InRh2Si (P4/mmm, No. 123) by PBEsol → elastic stiffness constant C13 129.9 GPa, elastic stiffness constant C33 285.3 GPa, elastic stiffness constant C44 40.36 GPa, Drude plasma energy ħω_p averaged over directions 5.152 eV, ħω_p,ab 4.754 eV, Drude plasma energy ħω_p along the c axis 5.866 eV
Ca2CdTe3 (P-3m1, No. 164) by PBEsol → elastic stiffness constant C13 31.71 GPa, elastic stiffness constant C33 70.51 GPa, elastic stiffness constant C44 23.87 GPa, Poisson's ratio (Hill) 0.290, polycrystalline longitudinal sound velocity 3.727 km/s, S-wave velocity of the polycrystalline material 2.026 km/s
ordered Ga0.2Al0.8N (I-4, No. 82) by PBEsol → elastic stiffness constant C13 155.3 GPa, elastic stiffness constant C33 283.5 GPa, elastic stiffness constant C44 172.1 GPa, Poisson's ratio (Hill) 0.255, Vickers hardness (empirical model) 17.48 GPa, polycrystalline longitudinal sound velocity 9.553 km/s
ordered ZnSe0.4Te0.6 (I-4m2, No. 119) by HSE06 → elastic stiffness constant C13 41.38 GPa, elastic stiffness constant C33 73.35 GPa, elastic stiffness constant C44 34.22 GPa, Poisson's ratio (Hill) 0.289, polycrystalline longitudinal sound velocity 4.010 km/s, S-wave velocity of the polycrystalline material 2.183 km/s
VPd2Au (P4/mmm, No. 123) by LDA → elastic stiffness constant C13 173.3 GPa, elastic stiffness constant C33 288.8 GPa, elastic stiffness constant C44 80.33 GPa, Poisson's ratio (Hill) 0.354, polycrystalline longitudinal sound velocity 4.840 km/s, S-wave velocity of the polycrystalline material 2.303 km/s
In3GaAl2P6 (P-4m2, No. 115) by PBEsol → elastic stiffness constant C13 58.68 GPa, elastic stiffness constant C33 109.1 GPa, elastic stiffness constant C44 50.37 GPa, Poisson's ratio (Hill) 0.282, Vickers hardness (empirical model) 5.851 GPa, polycrystalline longitudinal sound velocity 5.661 km/s
TiNbCN (P4/mmm, No. 123) by PBEsol → elastic stiffness constant C13 136.9 GPa, elastic stiffness constant C33 668.4 GPa, elastic stiffness constant C44 167.2 GPa, Poisson's ratio (Hill) 0.233, polycrystalline longitudinal sound velocity 9.212 km/s, S-wave velocity of the polycrystalline material 5.438 km/s; vs lab value: TiNbCN (alloy, Fm-3m): Poisson's ratio 0.22 (sound velocity)
V3Co4Zn (R-3m, No. 166) by PBEsol → elastic stiffness constant C13 150.6 GPa, elastic stiffness constant C33 361.4 GPa, elastic stiffness constant C44 76.58 GPa, maximum local spin moment 1.149 μ_B, Poisson's ratio (Hill) 0.330, polycrystalline longitudinal sound velocity 6.399 km/s
Mg2CdZnTe4 (P-4m2) by PBEsol → elastic stiffness constant C13 34.58 GPa, elastic stiffness constant C33 53.47 GPa, elastic stiffness constant C44 18.88 GPa, Poisson's ratio (Hill) 0.342, polycrystalline longitudinal sound velocity 3.550 km/s, S-wave velocity of the polycrystalline material 1.738 km/s
KLaSnF6 (P3, No. 143) by r2SCAN → elastic stiffness constant C13 33.13 GPa, elastic stiffness constant C33 107.7 GPa, elastic stiffness constant C44 24.67 GPa, Poisson's ratio (Hill) 0.318, polycrystalline longitudinal sound velocity 4.029 km/s, S-wave velocity of the polycrystalline material 2.083 km/s
BaHfBi2 (R-3m, No. 166) by rev-vdW-DF2 → elastic stiffness constant C13 35.71 GPa, elastic stiffness constant C33 73.36 GPa, elastic stiffness constant C44 37.78 GPa, Poisson's ratio (Hill) 0.273, polycrystalline longitudinal sound velocity 2.987 km/s, S-wave velocity of the polycrystalline material 1.668 km/s
IrRh (R-3m, No. 166) by PBEsol → elastic stiffness constant C13 173.0 GPa, elastic stiffness constant C33 672.7 GPa, elastic stiffness constant C44 189.2 GPa, Poisson's ratio (Hill) 0.246, polycrystalline longitudinal sound velocity 5.939 km/s, S-wave velocity of the polycrystalline material 3.447 km/s
Sc2GaAlN4 (P4/mmm, No. 123) by PBEsol → elastic stiffness constant C13 131.6 GPa, elastic stiffness constant C33 373.4 GPa, elastic stiffness constant C44 176.1 GPa, Poisson's ratio (Hill) 0.205, polycrystalline longitudinal sound velocity 9.323 km/s, S-wave velocity of the polycrystalline material 5.679 km/s
TaRhIr2 (P4/mmm, No. 123) by PBEsol → elastic stiffness constant C13 241.9 GPa, elastic stiffness constant C33 534.0 GPa, elastic stiffness constant C44 254.8 GPa, Poisson's ratio (Hill) 0.245, polycrystalline longitudinal sound velocity 5.669 km/s, S-wave velocity of the polycrystalline material 3.295 km/s
CaSr2As2 (P-3m1, No. 164) by LDA → elastic stiffness constant C13 28.95 GPa, elastic stiffness constant C33 59.40 GPa, elastic stiffness constant C44 29.02 GPa, Poisson's ratio (Hill) 0.317, polycrystalline longitudinal sound velocity 4.027 km/s, S-wave velocity of the polycrystalline material 2.084 km/s
ScAgSe2 (P-421m, No. 113) by PBEsol → elastic stiffness constant C13 56.33 GPa, elastic stiffness constant C33 87.80 GPa, elastic stiffness constant C44 39.03 GPa, Poisson's ratio (Hill) 0.300, polycrystalline longitudinal sound velocity 4.222 km/s, S-wave velocity of the polycrystalline material 2.256 km/s
Co6ZnGaPb4 (P6/mmm, No. 191) by PBEsol → elastic stiffness constant C13 72.16 GPa, elastic stiffness constant C33 194.7 GPa, elastic stiffness constant C44 51.66 GPa, maximum local spin moment 0.877 μ_B, Poisson's ratio (Hill) 0.394
HgZrF6 (R-3, No. 148) by r2SCAN (remark: doubtful: it relaxed to a cell whose proportions differ from the given one's by over 8%) → elastic stiffness constant C13 12.67 GPa, elastic stiffness constant C33 36.03 GPa, elastic stiffness constant C44 19.73 GPa, Poisson's ratio (Hill) 0.151, polycrystalline longitudinal sound velocity 2.074 km/s, S-wave velocity of the polycrystalline material 1.330 km/s
Sr4As2HBr (R-3m, No. 166) by PBEsol → elastic stiffness constant C13 18.79 GPa, elastic stiffness constant C33 24.72 GPa, elastic stiffness constant C44 21.20 GPa, Poisson's ratio (Hill) 0.245, polycrystalline longitudinal sound velocity 3.398 km/s, S-wave velocity of the polycrystalline material 1.975 km/s
CsRbHgO2 (I4mm, No. 107) by PBEsol → elastic stiffness constant C13 22.82 GPa, elastic stiffness constant C33 64.18 GPa, elastic stiffness constant C44 8.20 GPa, Poisson's ratio (Hill) 0.325, polycrystalline longitudinal sound velocity 2.614 km/s, S-wave velocity of the polycrystalline material 1.331 km/s
K2CdSnBr6 (R3) by r2SCAN → elastic stiffness constant C13 19.05 GPa, elastic stiffness constant C33 24.61 GPa, elastic stiffness constant C44 8.31 GPa, Poisson's ratio (Hill) 0.367, polycrystalline longitudinal sound velocity 2.948 km/s, S-wave velocity of the polycrystalline material 1.352 km/s
GeSbSe3 (R-3) by r²SCAN+D3(BJ) → elastic stiffness constant C13 12.43 GPa, elastic stiffness constant C33 29.51 GPa, elastic stiffness constant C44 10.09 GPa, Poisson's ratio (Hill) 0.271
Mg4SnS4Te (R3m) by PBEsol → elastic stiffness constant C13 43.79 GPa, elastic stiffness constant C33 121.4 GPa, elastic stiffness constant C44 44.13 GPa, Poisson's ratio (Hill) 0.256, polycrystalline longitudinal sound velocity 5.538 km/s, S-wave velocity of the polycrystalline material 3.171 km/s
Ca3Sb2S4Te2 (R-3m) by rVV10 → elastic stiffness constant C13 25.70 GPa, elastic stiffness constant C33 57.05 GPa, elastic stiffness constant C44 23.12 GPa, Poisson's ratio (Hill) 0.253
MgLaCuP2 (P3m1, No. 156) by LDA → elastic stiffness constant C13 58.82 GPa, elastic stiffness constant C33 143.2 GPa, elastic stiffness constant C44 42.03 GPa, Poisson's ratio (Hill) 0.276, polycrystalline longitudinal sound velocity 5.551 km/s, S-wave velocity of the polycrystalline material 3.088 km/s
NbRuSi (P-6m2, No. 187) by HSE06 → elastic stiffness constant C13 110.8 GPa, elastic stiffness constant C33 433.0 GPa, elastic stiffness constant C44 79.22 GPa, Poisson's ratio (Hill) 0.322, polycrystalline longitudinal sound velocity 6.737 km/s, S-wave velocity of the polycrystalline material 3.454 km/s
Mg2CdZnSe4 (R3m, No. 160) by PBEsol → elastic stiffness constant C13 35.52 GPa, elastic stiffness constant C33 87.17 GPa, elastic stiffness constant C44 13.90 GPa, Poisson's ratio (Hill) 0.353, polycrystalline longitudinal sound velocity 4.112 km/s, S-wave velocity of the polycrystalline material 1.959 km/s
Ta3Ru (P4/mmm, No. 123) by r2SCAN → elastic stiffness constant C13 171.6 GPa, elastic stiffness constant C33 343.5 GPa, elastic stiffness constant C44 111.9 GPa, Poisson's ratio (Hill) 0.320, polycrystalline longitudinal sound velocity 4.832 km/s, S-wave velocity of the polycrystalline material 2.485 km/s
Ba3SSe2 (P-3m1, No. 164) by PBEsol → elastic stiffness constant C13 31.48 GPa, elastic stiffness constant C33 63.95 GPa, elastic stiffness constant C44 32.84 GPa, Poisson's ratio (Hill) 0.263, polycrystalline longitudinal sound velocity 3.893 km/s, S-wave velocity of the polycrystalline material 2.207 km/s
ZrIrGe (P-6m2, No. 187) by HSE06 → elastic stiffness constant C13 110.3 GPa, elastic stiffness constant C33 270.7 GPa, elastic stiffness constant C44 87.27 GPa, Poisson's ratio (Hill) 0.294, polycrystalline longitudinal sound velocity 5.246 km/s, S-wave velocity of the polycrystalline material 2.836 km/s
Sr2PtCu (R3m, No. 160) by PBEsol → elastic stiffness constant C13 10.12 GPa, elastic stiffness constant C33 28.69 GPa, elastic stiffness constant C44 5.31 GPa, Poisson's ratio (Hill) 0.319, polycrystalline longitudinal sound velocity 2.712 km/s, S-wave velocity of the polycrystalline material 1.399 km/s
TaIrPtNi (I-4m2) by PBEsol → elastic stiffness constant C13 230.9 GPa, elastic stiffness constant C33 442.8 GPa, elastic stiffness constant C44 156.8 GPa, Poisson's ratio (Hill) 0.305, polycrystalline longitudinal sound velocity 5.062 km/s, S-wave velocity of the polycrystalline material 2.682 km/s